Calculated properties

## As<sub>2</sub>PbSi (R3m), biaxially strained by -0.75% in the (0001) plane
PBE+D3(BJ) results
unit-cell parameter a: 3.849 Å
lattice parameter c: 26.03 Å
ρ<sub>calc</sub>: 5.747 g cm⁻³
mean nearest-neighbour distance: 2.464 Å
shortest bond length from As to its first coordination sphere: 2.327 Å
maximum distance from As to its first-shell neighbors: 2.455 Å

## GaInN<sub>2</sub> (R3m), biaxially strained by +0.75% in the (0001) plane
DFT-PBEsol results
unit-cell parameter a: 3.375 Å
lattice parameter c: 16.48 Å
ρ<sub>calc</sub>: 6.512 g cm⁻³
mean nearest-neighbour distance: 1.998 Å
shortest bond length from N to its first coordination sphere: 1.921 Å
maximum distance from N to its first-shell neighbors: 2.169 Å

## orthorhombic nickel germanide (Pnma), biaxially strained by -3% in the (010) plane
DFT-PBE results
unit-cell parameter a: 5.232 Å
cell parameter along the b axis: 3.620 Å
lattice parameter c: 5.666 Å
ρ<sub>calc</sub>: 8.129 g cm⁻³
mean nearest-neighbour distance: 2.341 Å
shortest bond length from Ni to its first coordination sphere: 2.341 Å
experiment: NiGe (Pnma): a = 5.381, b = 3.428, c = 5.811 Å (on the paper's own axes)

## Ca<sub>4</sub>Co<sub>6</sub>MoO<sub>16</sub> (Fmm2)
PBE+U results
unit-cell parameter a: 13.49 Å
cell parameter along the b axis: 13.55 Å
lattice parameter c: 9.648 Å